## face-centered cubic Au
DFT-r2SCAN results
B0: 156 GPa
experiment: bulk modulus = 167 GPa (fcc, ultrasonic)

## CuAu-ordered InGaSb2 [P-4m2]
MACE-MPA-0+D3(BJ) (machine-learned potential) results
B0: 49 GPa

## body-centered cubic Ta
DFT (LDA) results
B0: 223 GPa
experiment: bulk modulus = 200 GPa (298 K, isothermal)

## tetragonal Co2NF [P-4m2]
PET-MAD-S 1.6 (machine-learned potential) results
B0: 149 GPa

## cubic double perovskite Ba2AgO6I
DFT-PBEsol results
B0: 103 GPa

## rhombohedral CsLaCl4 [R-3m], in the unit cell of CsLuCl4
SevenNet-l3i5 (machine-learned potential) results
B0: 35 GPa

## trigonal Ti4In2CN [P-3m1]
MACE-MPA-0 (machine-learned potential) results
B0: 144 GPa

## Zr4MgGeC2 [P-6m2]
PET-MAD-S 1.6 (machine-learned potential) results
B0: 96 GPa

## orthorhombic Mg2NbO4 [Imma]
MACE-MPA-0 (machine-learned potential) results
B0: 148 GPa

## tetragonal Sc2Pd2Pb [P4/mbm]
DFT-PBEsol results
B0: 103 GPa

## orthorhombic TaTiW2 [Pmmm]
DFT-PBEsol results
B0: 243 GPa

## Hg2Cd4Se3Te3 [P3m1]
Stillinger-Weber (force field) results
B0: 47 GPa

## rhombohedral CdCuO2 [R3m]
SevenNet-l3i5 (machine-learned potential) results
B0: 104 GPa

## Zr2CIn MAX phase [P63/mmc]
DFT-PBEsol results
B0: 129 GPa
experiment: bulk modulus = 127 GPa (MAX phase)

## trigonal InNbC2 [P3m1], ordered P3m1 structure with 38% unlike-atom pairs
MACE-MPA-0 (machine-learned potential) results
B0: 124 GPa

## cubic TiWNi4 [F-43m]
PET-OMat-S (machine-learned potential) results
B0: 207 GPa

## hexagonal NbS2 [P63/mmc], in the unit cell of NbSe2
r2SCAN+D3(BJ) results
B0: 24 GPa
experiment: unstrained NbS2 (phase not stated): bulk modulus = 57 GPa

## cubic TiMo [Pm-3m]
DFT-PBEsol results
B0: 187 GPa

## L12 NbCo3 [Pm-3m]
DFT-PBE results
B0: 239 GPa

## tetragonal HfGeO4 [I41md]
DFT-PBE results
B0: 195 GPa
experiment: HfGeO4 (I41/a): bulk modulus = 242 GPa

## tetragonal NbTaC2 [P4/mmm]
DFT-PBE results
B0: 314 GPa

## orthorhombic Ni3Cu3Sb2 [Pmm2]
PET-OMat-S (machine-learned potential) results
B0: 133 GPa

## hexagonal Pb3Ag3AsP2 [P-6]
PET-OMAD-S (machine-learned potential) results
B0: 71 GPa

## macedonite (PbTiO3)
DFT (LDA) results
B0: 107 GPa
experiment: bulk modulus = 85.7 GPa (tetragonal perovskite, X-ray diffraction)

## L11 PtAg [R-3m]
DFT-PBEsol results
B0: 200 GPa

## cubic Ru3Pt [Pm-3m]
DFT-PBEsol results
B0: 336 GPa

## wurtzite GaP [P63mc]
DFT-PBE results
B0: 79 GPa
experiment: GaP (F-43m): bulk modulus = 88.7 GPa

## CuHfTiBi3 [Pmm2]
PET-OMat-S (machine-learned potential) results
B0: 73 GPa

## trigonal InGa3SeS3 [P3m1]
PBE+D3(BJ) results
B0: 32 GPa

## hexagonal MgCu4O5 [P63mc]
SevenNet-l3i5 (machine-learned potential) results
remark: doubtful: it relaxed to a cell whose proportions differ from the given one's by over 8%
B0: 115 GPa

## monoclinic Ge2SSe [P21/c]
optB88-vdW results
B0: 33 GPa

## cubic Cu [Fm-3m]
CHGNet 0.3.0 (machine-learned potential) results
B0: 171 GPa
experiment: bulk modulus = 137 GPa (fcc)